Calculated properties

## C3H8N10O4 in #2
r2SCAN+rVV10 results
electron effective mass me* (10° off the b-axis): 2.8 m₀
electron effective mass along [100]: 6.6 m₀

## CaRh4Ge2 in #136
DFT-r2SCAN results
abs. cross section per particle volume (small sphere in water, 400–700 nm): 13 μm²/μm³
abs. cross section per particle volume (small sphere in water, 700–1350 nm): 4.2 μm²/μm³

## ZnIn14Ga in #65
DFT-r2SCAN results
abs. cross section per particle volume (small sphere in water, 400–700 nm): 3.3 μm²/μm³
abs. cross section per particle volume (small sphere in water, 700–1350 nm): 1.0 μm²/μm³

## NaV(HPO4)2 in C2/c
r2SCAN+U results
largest sphere-integrated spin magnetic moment: 1.55 μB

## dialuminum triselenide in #9
DFT-r2SCAN results
electron effective mass: 0.26 m₀

## FeSb2Se4 in #12
DFT-HSE06 results
calculated band gap Eg: 1.39 eV

## zinc molybdenum oxide in #14
r2SCAN shifted to the HSE06 gap results
direct optical absorption onset E_onset at 1 μm⁻¹: 5.07 eV
calculated absorption threshold measured from the band-gap energy: 0.22 eV
direct optical absorption onset E_onset at 10 μm⁻¹: 5.31 eV
α at 589 nm (direct transitions only): 0.00 per μm
ideal solar cell efficiency for a 0.5 μm thick absorber with direct absorption only: 0.0 %

## kröhnkite-type Na2Mn(SO4)2·2H2O
r2SCAN+U results
volume per atom: 10.4 Å³/atom
measured: volume = 10.52 Å³/atom (diffraction)